crystal  symmetry  case  expt.  method  volume [Å³ per atom]
Ta2WVC2  Pm, no. 6  -  -  PBEsol  12.6
Cs2RbMg3H9  R-3m  -  -  SevenNet-0 (machine-learned potential)  16.4
Sc3HgGa2  P4/mmm, no. 123  -  -  HSEsol  19.1
Cd2Hg2S3Te  Pc, no. 7  -  -  r2SCAN  27.9
Mg6GaSn  Amm2, no. 38  -  -  BLYP  23.1
Ge3Sc2SeTe5  R3m, no. 160  -  -  rVV10  29.0
AuPd2In  P4/mmm, no. 123  -  -  LDA  15.9
WCu  P4/mmm  -  -  r²SCAN+rVV10  13.6
tetragonal SrHfO3  -  -0.75% equibiaxial strain in (110)  -  optB88-vdW  13.6
Nb6IrSn  Pm-3, no. 200  -  -  r2SCAN  17.8
AlTlBi2  I-42d, no. 122  -  -  SevenNet-0 (machine-learned potential)  38.6
CaMn2O8  P-3m1  -  -  r²SCAN+D3(BJ)  14.2
SrCaZrPbO6  R3, no. 146  -  -  r2SCAN  14.0
Sr2AgAuO4  C2/m, no. 12  +1% equibiaxial strain in (100)  -  HSE06  15.9
Li7TaO6  R3, no. 146  [0001] axis strained uniaxially by -2.4%  -  PBEsol  9.1
Pt5Ge  C2/m, no. 12  -  -  HSE06  15.2
Sr2IrNiO6  I4/m, no. 87  -  -  HSE06  12.1
Ag3O  P-31m, no. 162  -  volume 15.16 Å³/atom (diffraction)  r2SCAN  15.2
Ag2Ga2SSe3  C2  -  -  LDA  22.6
Sn2TiSe6  C2/m, no. 12  -  -  rVV10  25.7
MnPtCoNi5  P4/mmm, no. 123  -  -  r2SCAN  11.6
ZrNiP  P-6m2  -  -  r2SCAN  14.7
Ba2LaTaO6  I4/m, no. 87  -  -  HSE06  16.1
Ta6MoW3  Amm2, no. 38  -  -  HISS  16.9